In7Te10 [R32] | PET-OMat-S (machine-learned potential) | volume: 39.1 Å^3/atom; vs lab value: volume 35.52 Å³/atom (diffraction)
B3 AlP, shear strain of +1.12% between the [110] and [001] directions | DFT (LDA) (remark: without LO-TO splitting) | maximum zone-center phonon frequency (no LO-TO splitting): 442 cm⁻¹; vs lab value: unstrained AlP (zincblende, F-43m): zone-centre TO phonon 439.4 cm⁻¹ (single crystal)
In2Hf2O7 [C2/m] | PBE0@PBE | calculated band gap E_g: 4.89 eV
NbZr2TaSi4 [Pmmm] | PET-MAD-S 1.6 (machine-learned potential) | volume: 16.9 Å^3/atom
zinc-blende CuBr, under uniaxial strain of +0.8% in the [110] direction | BLYP | elastic strain energy: 0.164 meV per atom | uniaxial stress (tension positive): 0.234 GPa
NbSeTe, sheet | WC (remark: doubtful) | WF: 5.28 eV
Al2TiLa3O9 [Cmmm], (001) in-plane biaxial strain of +1.6% | DFT (r2SCAN) | volume: 11.5 Å^3/atom
W2MoO9 [Cmmm], -3% biaxial strain in the (001) plane | DFT-PBEsol | elastic strain energy: 42.21 meV per atom | average in-plane normal stress (+ tensile, − compressive): -15.40 GPa
Nb, (001) in-plane biaxial strain of +1% | DFT-PBEsol | volume: 17.6 Å^3/atom; vs lab value: unstrained Nb (Im-3m): volume 18.07 Å³/atom (diffraction)
Ge3Se2Te [Immm] | PET-OMAD-S (machine-learned potential) | frequency of the lowest Γ-point optical mode (negative values denote imaginary frequencies): -90.49 cm⁻¹
Cd2Zn2S3Se [Pmm2] | DFT (LDA) | effective mass of electrons: 0.12 m_0
AlIn2N3 [Cm] | DFT (r2SCAN) | calculated band gap E_g: 0.95 eV
PtHfSe4 [P2/m], (100) in-plane biaxial strain of -3% | DFT (r2SCAN) | calculated band gap E_g: 0.00 eV
PtPdGe [Pm] | rSCAN (remark: doubtful: it includes the strain energy of another functional's geometry) | ΔH_f: -0.45 eV per atom
HfAl2CaO6 [R32] | DFT-PBE | ΔH_f: -3.07 eV per atom
ZrHfO4 [Pc] | DFT (r2SCAN) | minimum distance from Zr to its nearest neighbors: 2.035 Å | d_max from Zr to its first coordination shell: 2.259 Å
Sn3TiS8 [R-3m], (0001) in-plane biaxial strain of +0.75% | DFT-PBEsol | relative change in the (0001) interplanar spacing: -0.409 %
HfSnO4 [P-4m2], at 10 GPa | DFT-PBEsol | ΔV/V_0: -4.860 %
TiCsBr3 [P6_3/mmc] | DFT (LDA) (remark: doubtful: the k-mesh, or the interpolation on it, may be too coarse) | maximum local spin moment: 0.847 μ_B
zinc-blende BiGa, under uniaxial strain of -0.8% in the [001] direction | PBEsol+D3(BJ) | elastic strain energy: 0.240 meV per atom | uniaxial stress (tension positive): -0.302 GPa
Sc3GaO6 [R3], (0001) in-plane biaxial strain of +1% | DFT (r2SCAN) | volume: 11.4 Å^3/atom
cubic perovskite HfCaO3 [Pm-3m], under 8 GPa | rVV10 (remark: doubtful) | hole effective mass m_h* harmonically averaged over directions: 1.221 m_0
Ga3RbC5 [Amm2] | DFT-PBEsol | DOS within ~0.2 eV of E_F: 0.329 states/eV per atom
NaK3Se2O6 [P-3] | DFT-PBE | effective mass of electrons: 1.36 m_0